TiVO4 (titanium vanadium oxide) (space group No. 119) by AM05 (remark: doubtful: it includes the strain energy of another functional's geometry) → energy relative to the P21/c structure 0.28 meV/atom
Pd2NI (space group P42) by DFT-PBE → density 6.710 g/cm³, mean distance to the nearest neighbour 2.097 Å, lattice constant a 7.473 Å, lattice constant c 6.271 Å, mean distance from the I site to its 2 nearest neighbours 2.712 Å
LuF3 (space group P-3m1), -1.2% biaxial strain in the (0001) plane by DFT-PBE → static dielectric constant 9.9 [lab value: unstrained LuF3 (Pnma): static permittivity 9.629 (along b, 295 K, polarized infrared reflectance)]
Zr2TaN3 (zirconium tantalum nitride) (space group No. 164) by DFT (LDA) → calculated band gap 0.00 eV
C3 Si2 Sn1 (space group No. 119) by mBJ → calculated band gap 1.90 eV
Ta-Co-Al compound TaCoAl2 (space group No. 69), uniaxially strained by +1.6% along [010] by DFT (LDA) → density of states within about 0.4 eV of the Fermi level 0.999 states/eV per atom, largest spin moment on one atom 0.664 μB
Ti-Nb-W-Co compound TiNbW2Co8 (space group No. 156), +2.25% (11-20) biaxial strain, out-of-plane dimension fixed by DFT-PBEsol → magnetic moment 0.24 μB/atom
Nb3Sn (space group Pm-3m), -0.5% biaxial strain in the (111) plane by DFT-PBE → volume 18.7 Å³/atom [lab value: unstrained Nb3Sn (Pm-3n): volume 18.33 Å³/atom (diffraction)]
Mo2S3 (molybdenum sesquisulfide) (space group No. 11), +1.2% biaxial strain parallel to (100) by GFN1-xTB (tight binding) (remark: doubtful: it relaxed to a cell whose proportions differ from the given one's by over 8%) → volume 19.0 Å³/atom [lab value: unstrained Mo2S3 (P21/m): volume 16.48 Å³/atom (diffraction)]
Cl8 I3 Sb1 (space group No. 2), uniaxially strained by +1% along [100] by PBE+D3(BJ) (remark: doubtful) → electron effective mass 1.93 m_e
Cl1 Sb1 Ta1 (space group No. 156) by DFT-r2SCAN → density of states within about 0.2 eV of the Fermi level 0.407 states/eV per atom, mean Fermi velocity 5.560 10⁵ m/s
SrPbZr2O6 (space group Amm2) by MACE-MPA-0+D3(BJ) (machine-learned potential) → lowest optical phonon at the zone centre (negative if imaginary) 45.90 cm⁻¹
B1 magnesium sulfide, +3.6% shear, axes [001] and [110] by B3LYP → calculated band gap 4.00 eV
Hf3CoPd2Ge3 (hafnium cobalt palladium germanide) (space group No. 38), +2.25% shear, axes [010] and [100] by DFT-PBE → mean distance to the nearest neighbour 2.562 Å, shortest distance from Co to its first shell of neighbours 2.434 Å, longest distance from Co to its first shell of neighbours 2.437 Å
zinc-blende GaP (space group F-43m) by DFT-PBE → calculated band gap 1.66 eV [lab value: band gap 2.26 eV (zinc blende, indirect)]
La-Mo-Al compound La2MoAl8 (space group No. 123) by MACE-MPA-0 (machine-learned potential) → lowest optical phonon at the zone centre (negative if imaginary) 83.76 cm⁻¹